{"formula": "FeSi2", "sg": "Cmce", "case": "start: r²SCAN", "expt.": "smallest direct gap = 0.85 eV (β)", "xc": "G0W0 from r²SCAN", "smallest direct quasiparticle gap from G0W0 on top of r2SCAN [eV]": 1.07, "ΔE_g (direct minus fundamental, G0W0 from r²SCAN) [eV]": 0.05}
{"formula": "RhPSe", "sg": "Pca21", "xc": "G0W0 from r²SCAN", "smallest direct quasiparticle gap from G0W0 on top of r2SCAN [eV]": 2.20, "ΔE_g (direct minus fundamental, G0W0 from r²SCAN) [eV]": 0.42}
{"formula": "LiAlS2", "sg": "Pna2_1", "case": "start: r²SCAN", "xc": "G0W0 from r²SCAN", "smallest direct quasiparticle gap from G0W0 on top of r2SCAN [eV]": 6.34, "ΔE_g (direct minus fundamental, G0W0 from r²SCAN) [eV]": 0.02}
{"formula": "SrHfF6", "sg": "Fm-3m", "case": "start: r²SCAN", "xc": "G0W0 from r²SCAN", "smallest direct quasiparticle gap from G0W0 on top of r2SCAN [eV]": 11.73, "ΔE_g (direct minus fundamental, G0W0 from r²SCAN) [eV]": 0.00}
{"formula": "monoclinic Li2ZrO3", "expt.": "smallest direct gap = 5.5 eV (powder, UV-vis diffuse reflectance)", "xc": "G0W0 from r²SCAN", "smallest direct quasiparticle gap from G0W0 on top of r2SCAN [eV]": 6.33, "ΔE_g (direct minus fundamental, G0W0 from r²SCAN) [eV]": 0.02}
{"formula": "Dy2OS2", "sg": "P2_1/c", "xc": "G0W0 from r²SCAN", "remark": "4f levels left out", "smallest direct quasiparticle gap from G0W0 on top of r2SCAN [eV]": 4.22, "ΔE_g (direct minus fundamental, G0W0 from r²SCAN) [eV]": 0.10}
{"formula": "Tl2CdGeSe4", "sg": "I-42m", "case": "start: r²SCAN", "expt.": "band gap = 1.71 eV (tetragonal)", "xc": "G0W0 from r²SCAN", "smallest direct quasiparticle gap from G0W0 on top of r2SCAN [eV]": 1.55, "ΔE_g (direct minus fundamental, G0W0 from r²SCAN) [eV]": 0.00}
{"formula": "Ca2FeH6", "sg": "Fm-3m", "case": "start: r²SCAN", "xc": "G0W0 from r²SCAN", "smallest direct quasiparticle gap from G0W0 on top of r2SCAN [eV]": 3.05, "ΔE_g (direct minus fundamental, G0W0 from r²SCAN) [eV]": 0.00}
{"formula": "K2NaP", "sg": "P6_3/mmc", "xc": "G0W0 from r²SCAN", "smallest direct quasiparticle gap from G0W0 on top of r2SCAN [eV]": 1.32, "ΔE_g (direct minus fundamental, G0W0 from r²SCAN) [eV]": 0.00}
{"formula": "Rb2Ni3Se4", "sg": "Fmmm", "xc": "G0W0 from r²SCAN", "smallest direct quasiparticle gap from G0W0 on top of r2SCAN [eV]": 1.43, "ΔE_g (direct minus fundamental, G0W0 from r²SCAN) [eV]": 0.17}
{"formula": "CsSrBr3", "sg": "P4/mbm", "case": "start: r²SCAN", "xc": "G0W0 from r²SCAN", "smallest direct quasiparticle gap from G0W0 on top of r2SCAN [eV]": 7.30, "ΔE_g (direct minus fundamental, G0W0 from r²SCAN) [eV]": 0.00}
{"formula": "LiRhSiO4", "sg": "Imma", "case": "start: r²SCAN", "xc": "G0W0 from r²SCAN", "smallest direct quasiparticle gap from G0W0 on top of r2SCAN [eV]": 3.84, "ΔE_g (direct minus fundamental, G0W0 from r²SCAN) [eV]": 0.00}